Simulation summary

tetragonal ordered Sn₀.₂Si₀.₈C in I-4m2 was studied in MACE-MPA-0+D3(BJ) (machine-learned potential), where its shear modulus (Hill average) equals 127.2 GPa, its Young's modulus (Hill average) equals 316.6 GPa, its elastic constant C11 equals 422.4 GPa, its elastic constant C12 equals 31.02 GPa, its elastic constant C13 equals 156.2 GPa and its elastic constant C33 equals 332.1 GPa.
trigonal MgCd₂CuS₄ in P3m1 was studied in PET-OMat-S (machine-learned potential), where its shear modulus (Hill average) equals 15.56 GPa, its Young's modulus (Hill average) equals 42.72 GPa, its elastic constant C11 equals 78.03 GPa, its elastic constant C12 equals 46.71 GPa, its elastic constant C13 equals 41.26 GPa and its elastic constant C33 equals 90.33 GPa.
Within GGA-PBE, cubic perovskite lead metastannate is found to have a shear modulus (Hill average) of 79.90 GPa, a Young's modulus (Hill average) of 202.6 GPa, an elastic constant C11 of 261.8 GPa, an elastic constant C12 of 87.43 GPa, an elastic constant C44 of 75.37 GPa and a Poisson's ratio (Hill average) of 0.268.
Within GGA-PBE, rhombohedral InAlO₃ in R32 is found to have a shear modulus (Hill average) of 84.44 GPa, a Young's modulus (Hill average) of 220.2 GPa, an elastic constant C11 of 331.2 GPa, an elastic constant C12 of 157.4 GPa and an elastic constant C13 of 108.8 GPa.
In the lab, AlSb (F-43m) shows a shear modulus of 31.9 GPa, a Young's modulus of 83 GPa (polycrystal, 298 K), a C11 of 87.65 GPa, a C12 of 44.27 GPa (single crystal, 300 K) and a C44 of 41.6 GPa (cubic ZnS structure). aluminium antimonide (AlSb) was studied in GGA-PBEsol, where its shear modulus (Hill average) equals 28.74 GPa, its Young's modulus (Hill average) equals 73.18 GPa, its elastic constant C11 equals 80.37 GPa, its elastic constant C12 equals 40.54 GPa and its elastic constant C44 equals 36.74 GPa.
marcasite-type ruthenium diphosphide in Pnnm was studied in GGA-PBE, where its shear modulus (Hill average) equals 139.3 GPa, its Young's modulus (Hill average) equals 335.5 GPa, its Poisson's ratio (Hill average) equals 0.204, its longitudinal speed of sound in a polycrystal equals 7.814 km/s and its transverse speed of sound in a polycrystal equals 4.763 km/s.
Within PET-OMat-S (machine-learned potential), trigonal In₆GaAlN₈ in P3m1 is found to have a shear modulus (Hill average) of 63.83 GPa, a Young's modulus (Hill average) of 164.9 GPa, an elastic constant C11 of 221.9 GPa, an elastic constant C12 of 98.30 GPa, an elastic constant C13 of 76.63 GPa and an elastic constant C33 of 241.3 GPa.
Within GGA-PBE, tetragonal SrCdF₄ in P4/mmm is found to have a shear modulus (Hill average) of 20.84 GPa, a Young's modulus (Hill average) of 57.43 GPa, an elastic constant C11 of 117.3 GPa, an elastic constant C12 of 66.86 GPa and an elastic constant C13 of 49.10 GPa.
cubic ordered Cd₀.₇₅Zn₀.₂₅S in P-43m (with the lattice vectors of Cd₃ZnSe₄) was studied in PBEsol+D3(BJ), where its shear modulus (Hill average) equals 22.12 GPa, its Young's modulus (Hill average) equals 55.13 GPa, its elastic constant C11 equals 54.87 GPa, its elastic constant C12 equals 26.93 GPa and its elastic constant C44 equals 30.09 GPa.
Within MACE-MPA-0 (machine-learned potential), monoclinic HfWSi₄ in P2/c is found to have a shear modulus (Hill average) of 106.8 GPa and a Young's modulus (Hill average) of 271.7 GPa.
Within PET-OMAD-S (machine-learned potential), tetragonal WSeO₆ in P4mm is found to have a shear modulus (Hill average) of 67.59 GPa, a Young's modulus (Hill average) of 166.0 GPa, an elastic constant C11 of 330.1 GPa, an elastic constant C12 of 135.2 GPa, an elastic constant C13 of 62.12 GPa and an elastic constant C33 of 65.13 GPa.
NaBaZrTaO6 in F-43m was studied in SevenNet-l3i5 (machine-learned potential), where its shear modulus (Hill average) equals 81.58 GPa, its Young's modulus (Hill average) equals 210.2 GPa, its elastic constant C11 equals 333.0 GPa, its elastic constant C12 equals 82.14 GPa, its elastic constant C44 equals 60.74 GPa and its Poisson's ratio (Hill average) equals 0.289.
rhombohedral Al₅NP₂As₂ in R3m was studied in PET-MAD-S 1.6 (machine-learned potential), where its shear modulus (Hill average) equals 36.18 GPa, its Young's modulus (Hill average) equals 95.24 GPa, its elastic constant C11 equals 124.9 GPa, its elastic constant C12 equals 80.11 GPa, its elastic constant C13 equals 43.49 GPa and its elastic constant C33 equals 196.4 GPa.
Within PET-OMat-S (machine-learned potential), cubic KSrWNbO₆ in F-43m is found to have a shear modulus (Hill average) of 58.51 GPa, a Young's modulus (Hill average) of 157.3 GPa, an elastic constant C11 of 234.7 GPa, an elastic constant C12 of 134.8 GPa, an elastic constant C44 of 65.04 GPa and a Poisson's ratio (Hill average) of 0.344.
Within MACE-MPA-0+D3(BJ) (machine-learned potential), LiAsBr4 in C2/m is found to have a shear modulus (Hill average) of 9.83 GPa, a Young's modulus (Hill average) of 24.43 GPa and a Poisson's ratio (Hill average) of 0.242.
Within LDA, cubic lithium tetrathioantimonate (Li₃SbS₄) in P-43m is found to have a shear modulus (Hill average) of 5.69 GPa, a Young's modulus (Hill average) of 14.41 GPa, an elastic constant C11 of 26.34 GPa, an elastic constant C12 of 2.19 GPa and an elastic constant C44 of 3.26 GPa.
trigonal CaGa₂H₂ in P-3m1 was studied in PET-OMat-S (machine-learned potential), where its shear modulus (Hill average) equals 31.30 GPa, its Young's modulus (Hill average) equals 76.84 GPa, its elastic constant C11 equals 111.2 GPa, its elastic constant C12 equals 40.11 GPa, its elastic constant C13 equals 20.91 GPa and its elastic constant C33 equals 61.45 GPa.
Experimentally, Ge (Fd-3m) has a shear modulus of 53.82 GPa (298 K, quasi-isotropic) and a Young's modulus of 138 GPa. hexagonal-diamond germanium in P6₃/mmc (starting from the lonsdaleite prototype) was studied in RPBE (remark: doubtful), where its shear modulus (Hill average) equals 43.31 GPa, its Young's modulus (Hill average) equals 102.9 GPa, its elastic constant C11 equals 120.2 GPa, its elastic constant C12 equals 25.76 GPa, its elastic constant C13 equals 17.41 GPa and its elastic constant C33 equals 132.4 GPa.
Within MACE-MPA-0 (machine-learned potential), trigonal ordered Sc₀.₅Ga₀.₅N in P3m1 is found to have a shear modulus (Hill average) of 42.81 GPa, a Young's modulus (Hill average) of 113.1 GPa, an elastic constant C11 of 170.4 GPa, an elastic constant C12 of 71.96 GPa, an elastic constant C13 of 72.98 GPa and an elastic constant C33 of 170.3 GPa.
Within PET-OMAD-S (machine-learned potential), Nb5Sn3 in I4/mcm is found to have a shear modulus (Hill average) of 80.48 GPa, a Young's modulus (Hill average) of 206.1 GPa, an elastic constant C11 of 298.7 GPa, an elastic constant C12 of 119.2 GPa, an elastic constant C13 of 89.92 GPa and an elastic constant C33 of 231.5 GPa.
Within SevenNet-0 (machine-learned potential), monoclinic B₆P₃AsSb₂ in Pm is found to have a shear modulus (Hill average) of 49.11 GPa, a Young's modulus (Hill average) of 130.5 GPa, a Poisson's ratio (Hill average) of 0.328, a Vickers hardness (empirical estimate) of 7.415 GPa, a longitudinal speed of sound in a polycrystal of 6.452 km/s and a transverse speed of sound in a polycrystal of 3.261 km/s.
Within SevenNet-l3i5 (machine-learned potential), tetragonal ZrAgSiAs in P4/nmm is found to have a shear modulus (Hill average) of 36.47 GPa, a Young's modulus (Hill average) of 98.42 GPa, an elastic constant C11 of 151.2 GPa, an elastic constant C12 of 112.8 GPa, an elastic constant C13 of 77.62 GPa and an elastic constant C33 of 147.8 GPa.
Within PET-OMat-S (machine-learned potential), monoclinic HfV₂O₆ in C2 is found to have a shear modulus (Hill average) of 8.32 GPa, a Young's modulus (Hill average) of 19.01 GPa, a Poisson's ratio (Hill average) of 0.142, a longitudinal speed of sound in a polycrystal of 2.411 km/s, a transverse speed of sound in a polycrystal of 1.557 km/s and an elastic Debye temperature of 186.7 K.
Within PET-OMat-S (machine-learned potential), trigonal Zr₂CrCN₂ in P-3m1 is found to have a shear modulus (Hill average) of 154.2 GPa, a Young's modulus (Hill average) of 381.6 GPa, an elastic constant C11 of 461.4 GPa, an elastic constant C12 of 148.7 GPa, an elastic constant C13 of 140.9 GPa and an elastic constant C33 of 402.7 GPa.
Within PET-OMat-S (machine-learned potential), trigonal Cd₄Mg₄Te₇Se in P3m1 is found to have a shear modulus (Hill average) of 12.80 GPa, a Young's modulus (Hill average) of 34.28 GPa, an elastic constant C11 of 53.83 GPa, an elastic constant C12 of 29.66 GPa, an elastic constant C13 of 22.98 GPa and an elastic constant C33 of 60.92 GPa.
Within PET-OMat-S (machine-learned potential), orthorhombic ordered Zr₀.₅Ti₀.₅Ge in Pmn2₁ is found to have a shear modulus (Hill average) of 62.44 GPa and a Young's modulus (Hill average) of 160.3 GPa.
Within MACE-MPA-0 (machine-learned potential), monoclinic YIn₄N₅ in C2/m is found to have a shear modulus (Hill average) of 84.73 GPa, a Young's modulus (Hill average) of 214.5 GPa, a Poisson's ratio (Hill average) of 0.266, a longitudinal speed of sound in a polycrystal of 5.889 km/s, a transverse speed of sound in a polycrystal of 3.325 km/s and an elastic Debye temperature of 463.6 K.
orthorhombic titanium orthosilicate (TiSiO₄) in Cmmm was studied in rigid-ion Morse (force field), where its shear modulus (Hill average) equals 128.8 GPa, its Young's modulus (Hill average) equals 332.9 GPa, its Poisson's ratio (Hill average) equals 0.293, its longitudinal speed of sound in a polycrystal equals 10.31 km/s, its transverse speed of sound in a polycrystal equals 5.581 km/s and its elastic Debye temperature equals 879.5 K.
YN in Fm-3m (on the lattice of ScN) was studied in GGA-PBEsol, where its shear modulus (Hill average) equals 192.7 GPa, its Young's modulus (Hill average) equals 502.2 GPa, its elastic constant C11 equals 927.1 GPa, its elastic constant C12 equals 174.5 GPa, its elastic constant C44 equals 118.8 GPa and its Poisson's ratio (Hill average) equals 0.303.
Within MACE-MPA-0 (machine-learned potential), CoPtCu in P3m1 is found to have a shear modulus (Hill average) of 73.45 GPa, a Young's modulus (Hill average) of 194.5 GPa, an elastic constant C11 of 319.2 GPa, an elastic constant C12 of 137.9 GPa, an elastic constant C13 of 109.8 GPa and an elastic constant C33 of 305.7 GPa.
Measurements on TiAl3 (I4/mmm) find a shear modulus of 93 GPa (tI8, polycrystal, average of single-crystal constants), a Young's modulus of 215 GPa, a C11 of 217.7 GPa (tetragonal, single crystal), a C12 of 57.7 GPa (tetragonal, single crystal), a C13 of 45.5 GPa (tetragonal, single crystal) and a C33 of 217.5 GPa (tetragonal, single crystal). Within EAM (force field), D022 TiAl3 in I4/mmm (remark: doubtful: it relaxed to a cell whose proportions differ from the given one's by over 8%) is found to have a shear modulus (Hill average) of 20.40 GPa, a Young's modulus (Hill average) of 53.70 GPa, an elastic constant C11 of 71.79 GPa, an elastic constant C12 of 44.23 GPa, an elastic constant C13 of 37.27 GPa and an elastic constant C33 of 60.51 GPa.
Within EAM (force field), Co2AgCu in P-6m2 is found to have a shear modulus (Hill average) of 44.39 GPa, a Young's modulus (Hill average) of 120.5 GPa, an elastic constant C11 of 201.4 GPa, an elastic constant C12 of 124.1 GPa, an elastic constant C13 of 96.32 GPa and an elastic constant C33 of 230.1 GPa.